Simulation summary

Formula; Symmetry; Case; lab value; Theory; Remark; net magnetic moment μ [μB per atom]
TiVSn2S8; P-3m1; -1.2% biaxial strain in the (0001) plane; -; HSE06+D3(BJ); -; 0.08
Ga5Mn2; P4/mbm, #127; ε_biax = -4.5% in the (001) plane, all other strains zero; unstrained Ga5Mn2 (P4/mbm): saturation moment per atom 0.3871 μB (magnetisation measurement); PBEsol; -; 0.51
FeRh4La2Sb3; P-4m2, #115; -; -; rMGGAC; -; 0.29
CsCuIrCl6; P312; -; -; PBEsol; -; 0.11
PtCoAs; F-43m, #216; keeping the CoNiAs lattice; -; WC; -; 0.00
NbFeIrNi; Pmmm; -; -; PBEsol+SOC; -; 0.39
Mn3N; P6322; -0.8% biaxial strain in the (10-10) plane; -; PBEsol; -; 0.62
CoAg2Sr2O2Se2; I4/mmm, #139; -; -; r2SCAN; -; 0.28
CoFeB2; Amm2, #38; +2% (100) biaxial strain; -; optB86b-vdW; -; 0.21
CuAg2BaF8; I-4, #82; -; -; HSE06; -; 0.08
C6H8Cl6Cu2N4; P-1, #2; -2.4% (001) biaxial strain; -; SOGGA11; not the ground state; 0.08
RhRb3O4; I4/mmm, #139; -2% uniaxial strain parallel to [100]; -; PBEsol; -; 0.25
Au4Co4W; Cm, #8; -; -; HSE06; -; 0.83
BiFeO; R-3m, #166; -; -; HSE06; -; 1.40
Bi2FeCoO8; Cmmm, #65; ε_biax = +2.25% in the (100) plane, all other strains zero; -; r2SCAN; -; 0.39
Fe5Co3; I4/mmm; -; -; PBEsol+SOC; -; 2.29
VOCl2; C2/m, #12; -; -; LDA; -; 0.25
Ni10RhCo; I4/mmm, #139; applied [001]–[110] shear of +0.75%; -; PBEsol; -; 0.75
VWTa2Te8; P3m1, #156; -; -; GAM; doubtful; 0.09
FeCaSb2O6; R3, #146; keeping the CaFeBi2O6 lattice; -; CAM-B3LYP; -; 0.40
Cu4Co8Sn3Si; R-3m; -; -; r2SCAN; -; 0.48
MnSe; P63/mmc; spins up-down-up-down; -; LDA; -; 0.00
AlCr; Fd-3m, #227; -; -; r2SCAN; -; 0.00
Mn2BaAs2; I4/mmm, #139; ε_biax = +2% in the (100) plane, all other strains zero; -; PBEsol; -; 0.00
Co2MgCaSi2; P-3m1, #164; pressurized to 6 GPa; -; PBEsol; -; 0.06
Pt5Mn3; P2/m, #10; -; -; HSE06; -; 0.00
Fe3Au2; P4/mmm; -; -; LDA; -; 1.62
FeIr3; Pm-3m; +0.75% uniaxial strain along [110]; -; r2SCAN; -; 0.00
Ni4Pt3Mn; P4/mmm, #123; -; -; r2SCAN; not the ground state; 1.04
Na2LiVH6; Fm-3m; -; -; r2SCAN; -; 0.20
CoRu3; Imm2, #44; -; -; HSE06; -; 0.33
rhodochrosite (MnCO3); -; +1% uniaxial strain parallel to [0001]; -; PBEsol; -; 0.00